Simulation summary

Crystal & Symmetry & System & Method & Remark & Volume [Å^3/atom] & experiment \\
\hline
HfTiZr$_4$N$_6$ & P3m1 & - & PBEsol & - & 11.3 & - \\
CuRhScSi$_2$ & I$\bar{4}$m2 & - & PET-OMat-S (machine-learned potential) & - & 15.2 & - \\
Ga$_2$InAlO$_4$F$_4$ & Amm2 & - & SevenNet-0 (machine-learned potential) & - & 12.5 & - \\
Cu3Au-type Pt$_3$Cr & - & - & AM05 & - & 14.3 & volume 14.52 Å³/atom (diffraction) \\
BiLi$_2$NaBr$_6$ & R$\bar{3}$ & - & PET-MAD-S 1.6+D3(BJ) (machine-learned potential) & - & 28.1 & - \\
BiMgAg & C2/m & - & r²SCAN & - & 25.0 & - \\
ordered TiW$_{0.5}$Mo$_{0.5}$SSe$_3$ & Pmm2, #25 & (010) in-plane biaxial strain of -1% & r²SCAN+D3(BJ) & - & 20.2 & - \\
BeSe & P4/nmm & - & r²SCAN+D3(BJ) & - & 18.5 & - \\
La$_4$O$_4$BrClI$_2$ & I4mm & - & r²SCAN & doubtful: it relaxed to a cell whose proportions differ from the given one's by over 8% & 24.2 & - \\
W2MoGeC4 & P3m1 & - & r²SCAN+rVV10 & - & 12.5 & - \\
MgCd2S3 & Cmc21 & - & PBEsol & - & 23.9 & - \\
Hf2ZrSeTe5 & P3m1 & - & HSE06+D3(BJ) & - & 27.3 & - \\
GaIn$_3$N$_4$ & R$\bar{3}$m & - & HISS & - & 11.4 & - \\
C$_5$Ge$_4$Si$_3$ & P3m1 & - & r²SCAN+SOC & - & 12.7 & - \\
GaB3N4 & P-43m & - & PET-OMAD-S (machine-learned potential) & - & 7.1 & - \\
ZrSi$_2$ & Cmcm & pressurized to 9 GPa & r²SCAN & - & 15.7 & ZrSi2 (Cmcm) at ambient pressure: volume 16.71 Å³/atom (diffraction) \\